| Formula | Space group | Case | Method | Remark | Result | expt. |
|---|---|---|---|---|---|---|
| tetragonal lithium thioantimonate (Li3SbS4) | I-42m | - | PBEsol | - | ρ 2.630 g/cc; nearest-neighbor distance averaged over all atoms 2.381 angstrom; cell parameter a 5.629 angstrom; c-axis lattice parameter 10.79 angstrom; mean Li-site bond distance (CN = 4) 2.421 angstrom | - |
| La2ScTiO6 | Pm | - | PET-OMat-S (machine-learned potential) | - | B_0 91 GPa | - |
| Ta2TiMoO8 | Imm2 | - | PET-OMat-S (machine-learned potential) | - | arithmetic mean of the Voigt and Reuss shear moduli 85.12 GPa; Hill Young's modulus E_H 223.2 GPa | - |
| cubic ZrZn3 | Pm-3m | on the lattice of TiZn3 | SevenNet-0 (machine-learned potential) | - | polycrystalline longitudinal sound velocity 4.944 km s⁻¹; polycrystalline shear wave velocity 2.305 km s⁻¹; Debye temperature from elastic constants 312.3 K | - |
| TaIrAl2 | I-4m2 | -1.2% uniaxial strain along [110] | PBEsol | - | strain averaged over the two transverse directions 0.324 % | - |
| wurtzite cadmium telluride | - | - | PET-OMAD-S (machine-learned potential) | - | mean atomic volume 34.3 Å^3/atom | CdTe (F-43m): volume = 34.01 Å³/atom (diffraction) |
| SrCaNb2O6 | P4/mmm | - | MACE-MPA-0 (machine-learned potential) | - | E_form -2.86 eV per atom | - |
| ZrTi3O8 | P-4m2 | -3.6% biaxial strain in the (110) plane | GLLB-SC | - | theoretical minimum direct band gap 4.157 eV | - |
| trigonal Ge2As2Te5 | P-3m1 | +1.5% uniaxial strain along [11-20] | HSE06@PBE | doubtful: the k-points may have missed a band edge, or a crossing of bands | theoretical minimum direct band gap 0.574 eV | - |
| tetragonal RuRhAl2 | P4/mmm | -1% uniaxial strain along [110] | PW91 | - | theoretical bandgap 0.00 eV | - |
| rhombohedral Hf3Si3N8 | R3 | - | PBE | doubtful | electron effective mass 1.06 m_e | - |
| tetragonal ZrMoC2 | P4/mmm | +0.75% biaxial strain in the (001) plane | r2SCAN | doubtful | energy difference ΔE with respect to the unstrained lattice 2.504 meV atom⁻¹ | - |
| monoclinic AlGa5P6 | Cm | -1% biaxial strain in the (100) plane | PBE | - | mean atomic volume 20.5 Å^3/atom | - |
| cubic Cr3Ge | Pm-3m | -2.25% biaxial strain in the (111) plane, other dimensions held | r2SCAN | - | electronic density of states near the Fermi level (within about 0.2 eV) 1.075 states/eV per atom; avg. Fermi velocity v_F 2.840 10⁵ m/s; energy difference ΔE with respect to the unstrained lattice 22.84 meV atom⁻¹; ⟨σ_∥⟩ (tension positive) -14.00 GPa | - |
| Sn3Pb3Si2 | P3m1 | - | PBEsol+SOC | doubtful: it includes the strain energy of another functional's geometry | E_form 0.30 eV per atom | - |
| tetragonal SnZnO2 | P4mm | - | SevenNet-l3i5+D3(BJ) (machine-learned potential) | - | C11 98.25 GPa; C12 75.38 GPa; C13 7.90 GPa; C33 15.98 GPa; C44 -4.05 GPa | - |